Simulation summary

Q: What does r²SCAN+rVV10 give for PdTe4 (space group Pmna)?
A: The cell volume per atom is 28.1 Å³ per atom.

Task: estimate the r²SCAN+rVV10 result for the (11-20) surface of SnGeTe2 (space group R3m).
Answer: surface energy γ 0.42 J m⁻²

Q: What does r²SCAN give for Sr4La4BeAl5HfReO24 (space group Cm)?
A: The formation energy per atom is -3.25 eV atom⁻¹.

Q: What does HSE give for ZnSb2 (space group C2/c)?
A: The computed smallest direct gap is 0.35 eV.

Task: estimate the an optimally tuned hybrid (PBE-based, with a spin-orbit correction) result for La3Sc2Al3O12 (space group Ia-3d).
Answer: computed direct–fundamental bandgap difference (optimally tuned hybrid functional) 0.00 eV

Task: estimate the r²SCAN result for HfZr2C2 (space group P-3m1).
Answer: formation energy per atom -0.87 eV atom⁻¹

Q: What does HSEsol give for BiTiTaO6 (space group Pna2_1)?
A: The cell volume per atom is 12.0 Å³ per atom.

Q: What does HSE give for BeBPS (space group Pmn2_1)?
A: The cell volume per atom is 12.9 Å³ per atom.

Task: estimate the r²SCAN result for BaTeF (space group P2_1/c).
Answer: formation energy per atom -2.69 eV atom⁻¹

Task: estimate the r²SCAN+rVV10 result for MgSb2Se2S2 (space group P6_3mc).
Answer: rigidity modulus 23 GPa and E-modulus 58 GPa

In the lab, Sn2S3 (Pnma) shows a volume of 23.28 Å³/atom (diffraction).
Task: estimate the vdW-DF-cx result for Sn2S3 (space group R-3m).
Answer: cell volume per atom 22.7 Å³ per atom

Q: What does r²SCAN give for the (102) surface of HgZnSi2P4 (space group I-4)?
A: The surface energy γ is 0.86 J m⁻².

When CdS (P63mc) is measured, the thermal conductivity is 20 W/(m K) (along c, 300 K).
Q: What does r²SCAN give for hawleyite (CdS) (temperature: 300)?
A: The r2SCAN BTE lattice thermal conductivity along c at 300 K is 15.02 W/m-K.

Task: estimate the r²SCAN+U, with HSE06's ε∞ result for Ba2MnTiO6 (space group Fm-3m).
Answer: ω_max(Γ) with LO–TO splitting 706 cm^-1 and largest principal refractive index 2.52

Task: estimate the Boltzmann equation in PET-MAD, on a structure that the potential relaxed and DFT didn't result for NaSnP (space group P6_3mc) (temperature: 300).
Answer: Tr(κL)/3 at 300 K (BTE, ML interatomic potential) 5.26 W/m-K, lattice thermal conductivity along the most conductive direction at 300 K from the Boltzmann transport equation with a machine-learned potential 6.80 W/m-K, Boltzmann-transport lattice thermal conductivity κl along the poorest-conducting direction at 300 K from a machine-learned force field 2.19 W/m-K, ratio of maximum to minimum directional lattice thermal conductivity at 300 K from the Boltzmann transport equation with a machine learning interatomic potential 3.10, average isotopically pure lattice thermal conductivity at 300 K (BTE, machine-learning potential) 5.58 W/m-K and mode-averaged relative phonon linewidth ⟨Γ/ω⟩ (MLFF + BTE, 300 K) 2.80 %

In experiments on GaN (P63mc), the volume is 11.52 Å³/atom (diffraction).
Q: What does r²SCAN give for zinc-blende GaN?
A: The cell volume per atom is 11.4 Å³ per atom.